Calculated properties

compound  space group  theory  mean atomic volume [A^3/atom]  lab value
pyrochlore bismuth ruthenium oxide  -  r2SCAN  12.5  -
indium titanate  No. 62  r2SCANh  11.8  -
Sr5ZnTl4  P4/mmm  r2SCAN  32.8  -
Fe2ScB2  No. 65  r2SCAN  10.5  -
Ag2Sr3O5  No. 71  HSE06  15.3  -
Mn6RbO12  No. 2  r2SCAN  11.0  -
La3Al2  P42/mnm  r2SCAN  30.1  -
AuY4Te3  No. 221  r2SCAN+rVV10  28.3  -
delafossite CuLaO2  -  r2SCAN+rVV10  17.9  volume 18.10 Å³/atom (diffraction)
CNI  R3m  HSE06+D3  28.5  -
SnCdAg2Se2S2  No. 5  r2SCAN  26.2  -
CaSiTeO6  No. 149  revTPSS  12.0  -
disilver sulfide  No. 63  HSEsol  20.4  Ag2S (P21/c): volume 18.90 Å³/atom (diffraction)
IrLa2O6  No. 136  r2SCAN  15.4  -
LiCa2Nb3O10  P21/c  HSE06  12.9  -
MgZn3O4  Cm  HSE06  11.9  -
CaCdF4  I41/amd  r2SCAN+rVV10  13.1  -
RbO6  No. 15  r2SCAN  15.3  -
BaTiP2O8  No. 12  r2SCAN+U  13.9  -
TbPr3O6  No. 148  r2SCAN  17.2  -
ZnNb3C  No. 63  r2SCAN  14.8  -
HfZr4N5  R-3m  r2SCAN  12.0  -
V5Ge  No. 65  r2SCAN  13.3  -
Ni4ScSi2  No. 136  r2SCAN  12.5  -